We ran r2SCAN+rVV10 on the (001) surface plane of RbSO2F (rubidium fluorosulfite) [P21/m] (6.8 Å thick film) (remark: doubtful: it includes the strain energy of another functional's geometry) and found that its surface energy is 0.17 J/m².
We ran DFT-HSE06 on ordered Hf0.25Ti0.75O2 [Immm] and found that its theoretical band gap is 3.46 eV.
When a slab model of the (100) surface of Ag-In compound AgIn (thickness ≈ 7 Å, indices referred to the ordered cell) is calculated with DFT-PBEsol, the theoretical band gap is 0.00 eV.
We ran DFT (LDA) on neutral antisite W on the Se sublattice (next to 1 Mo and 2 W) in a sheet of WMo2S2Se4 (calculated in a cell of 27 atoms) and found that its net spin moment of the cell is 2 μB and its largest spin moment on one atom is 1.162 μB.
When ruthenium nickel silicide (RuNi2Si6) [Immm] is calculated with DFT-PBE, the formation energy is -0.38 eV per atom.
When a neutral vacant S site in MnS (manganese sulfide) [R-3m] (calculated in a cell of 28 atoms) is calculated with DFT-r2SCAN, the net spin moment of the cell is 0.000 μB and the largest spin moment on one atom is 4.320 μB.
We ran DFT-PBE on TiOF (titanium(III) oxyfluoride) [R-3m] and found that its density of states within about 0.2 eV of the Fermi level is 0.696 states/eV per atom, its spin polarisation near the Fermi level is 99.85 % and its largest spin moment on one atom is 1.129 μB.
We ran MACE-MPA-0 (machine-learned potential) on Bh CoPt [P-6m2] and found that its bulk modulus is 231 GPa.
When ScSb (Fm-3m) is measured, a = 5.86 Å (rock-salt). We ran DFT (LDA) on rock-salt scandium antimonide and found that its lattice constant a is 5.741 Å, its density is 5.853 g/cm³, its mean distance to the nearest neighbour is 2.870 Å and its shortest distance between two atoms is 2.870 Å.
When gallium lanthanum yttrium oxide (Ga2LaYO6) [R32] is calculated with DFT-PBEsol (remark: doubtful: it includes the strain energy of another functional's geometry), the formation energy is -2.79 eV per atom.
When a 2D sheet of 3R-molybdenum diselenide (N = 3 layers) is calculated with PBE0@PBE (remark: doubtful), the ionization energy is 5.51 eV.
We ran DFT-PBE on a Br dopant on a S site in B1 lead sulfide (1 in every 16 substituted) and found that its lattice constant a is 6.039 Å, its mean distance from the doped site to its 6 nearest neighbours is 3.181 Å and its change in volume per atom is 1.506 %.
When a neutral C interstitial defect in rock-salt protactinium nitride (calculated in a cell of 32 atoms) is calculated with DFT-r2SCAN, the largest shift of a host atom is 0.647 Å.
We ran DFT-PBEsol on a slab model of the (110) surface of MgO (magnesium oxide) (ca. 10 Å thick, outermost magnesium exchanged for nickel) and found that its density of states within about 0.2 eV of the Fermi level is 0.313 states/eV per atom, its spin polarisation near the Fermi level is -95.86 % and its largest spin moment on one atom is 1.426 μB.
Experiment gives InSe (layered, R3m) an electron affinity of 4.45 eV (few layers). We ran optB88-vdW on a 2D sheet of gamma-indium monoselenide [R3m] (N = 2 layers) and found that its electron affinity is 4.86 eV.
We ran DFT-PBE on the (11-20) surface plane of magnesium cadmium zinc oxide (MgCdZnO3) [P3m1] (9.4 Å thick film) and found that its surface energy is 1.24 J/m².
When the Sc-Ta-Fe-Co compound ScTaFeCo [P4mm] is calculated with DFT-r2SCAN (remark: doubtful: it includes the strain energy of another functional's geometry), the formation energy is -0.17 eV per atom.
We ran DFT (LDA) on the rock-salt barium sulfide(110) surface [Fm-3m] (8.9 Å thick film) and found that its mean distance to the nearest neighbour is 2.995 Å, its distance between the film's outermost nuclei is 6.468 Å and its shortest distance between two atoms is 2.990 Å.
We ran DFT-PBEsol on a Cd dopant on a Cu site in copper strontium hydride (CuSrH3) [Pm-3m] (1 in every 8 substituted) and found that its density of states within about 0.4 eV of the Fermi level is 0.063 states/eV per atom.
In experiments on Ta (bcc, Im-3m), the mean surface energy is 2.9 J/m² (value for 0 K). When the bcc tantalum(001) surface (16.4 Å thick film) is calculated with DFT-PBE (remark: doubtful: it includes the strain energy of another functional's geometry), the surface energy is 2.51 J/m².
When a Bi dopant on a Se site (next to 3 Sn) in tin platinum selenide (SnPtSe4) [P-3m1] (1 in every 16 substituted) is calculated with PBE+D3(BJ), the density of states within about 0.4 eV of the Fermi level is 0.298 states/eV per atom.
We ran HSE06@PBE on the ordered In0.6Al0.2Ga0.2P(010) surface [Cm] (4.0 Å thick film) and found that its ionization energy is 5.98 eV.
We ran DFT-PBE on Mn substituting for Si in SiGe [P-6m2] (1 in 18) and found that its net spin moment of the cell is 3 μB and its largest spin moment on one atom is 3.122 μB.
In the lab, TiO2 (P42/mnm) shows a band gap of 3.0 eV (rutile, direct). When rutile (titanium dioxide) is calculated with HSEsol, the theoretical band gap is 3.27 eV.
We ran DFT-PBEsol on a (110) film of WSi2 (about 11 Å thick) and found that its lattice constant a is 4.531 Å, its lattice constant b is 7.820 Å, its mean distance to the nearest neighbour is 2.537 Å and its height between the outermost atoms is 9.155 Å.
We ran DFT (LDA) on a neutral vacant Si site in C54 titanium disilicide (calculated in a cell of 36 atoms) and found that its density of states within about 0.4 eV of the Fermi level is 0.446 states/eV per atom.
When BiSb3Se3Te3 [Cm] is calculated with rev-vdW-DF2, the formation energy is -0.22 eV per atom.
When a 2D sheet of NbSSe [P63mc] (N = 2 layers) is calculated with DFT-PBE (remark: doubtful), the work function is 5.61 eV.
When a Cd dopant on a Ga site in InGaZnO4 (IGZO) [R3m] (1 in every 4 substituted) is calculated with DFT-PBEsol, the lattice constant a is 3.363 Å, the lattice constant c is 25.85 Å, the mean distance from the doped site to its 5 nearest neighbours is 2.140 Å and the change in volume per atom is 2.950 %.
When the diamond-cubic germanium(001) surface [Fd-3m] (H-terminated 7.1 Å slab) is calculated with MACE-MPA-0 (machine-learned potential), the surface energy relative to the bulk and H2 molecules is 0.553 J/m².
We ran DFT-r2SCAN on a 2D sheet of BN (boron nitride) [P-6m2] (N = 3 layers) and found that its ionization energy is 6.02 eV.
When the (11-20) surface of CaFCl [P63/mmc] (9.8 Å film) is calculated with DFT-r2SCAN, the theoretical smallest direct gap is 5.743 eV.